First-principles data

Calculations on zirconium tetrabromide [P2/c, #13] with HSE06@PBE yield a calculated smallest direct gap of 4.215 eV.
With AM05, we obtain for ordered Al0.5Ga0.5N [P3m1, #156] a mean electronic relative permittivity of 5.175, a long-wavelength refractive index (mean over directions) of 2.275 and a birefringence (extraordinary less ordinary index) of 0.042. In the lab, Al0.5Ga0.5N (alloy, P63mc) shows an electronic permittivity of 4.4 (film, in the basal plane, infrared ellipsometry).
With PBE+D3(BJ), we obtain for AlB3P4 [Imm2, #44] a density of 2.276 g/cm³, a mean distance to the nearest neighbour of 1.912 Å, a lattice constant a of 3.342 Å, a lattice constant b of 13.39 Å, a lattice constant c of 5.976 Å and a mean distance from the P site to its first shell of neighbours of 1.914 Å.
Calculations on moganite (silica) with HSE06@PBE yield a calculated smallest direct gap of 7.766 eV. Measurements on SiO2 (P42/mnm) find an optical gap of 8.75 eV (single crystal, 290 K, optical absorption threshold).
Calculations on ordered Sn0.5Si0.5O2 [Imm2, #44] with rigid-ion Morse (force field) (remark: without LO-TO splitting) yield a highest zone-center phonon frequency of 1025 cm-1.
Calculations on HfTi3VN5 [Cm] with LAK (remark: doubtful: it includes the strain energy of another functional's geometry) yield a formation energy of -1.7 eV/atom.
With r²SCAN, we obtain for magnesium orthovanadate [Cmce, #64] a largest spin moment on one atom of 0.000 μB.
With r2SCAN+D3(BJ), we obtain for tungsten ditelluride [Pmn21, #31] (ε_[010] = -1%, uniaxial) a density of states within about 0.4 eV of the Fermi level of 0.208 states/eV per atom, an energy relative to the unstrained cell of 1.207 meV/atom and a uniaxial stress, positive in tension of -1.598 GPa.
With revPBE, we obtain for Pd2GeSi [Pmn21] (remark: doubtful: it includes the strain energy of another functional's geometry) a formation energy of -0.4 eV/atom.
With PBEsol, we obtain for GaCrF5 [Immm, #71] (+1.5% equibiaxial strain in (010)) (remark: doubtful) an energy relative to the unstrained cell of 4.396 meV/atom.
Calculations on La2RuAlO6 [P4/mmm] with PET-OMat-S (machine-learned potential) yield a volume of 12 Å³/atom.
With PBEsol+D3, we obtain for ordered Cd0.25Hg0.25Mg0.5Se [Pmm2, #25] (remark: doubtful) a hole mass (harmonic mean over directions) of 0.242 m_e.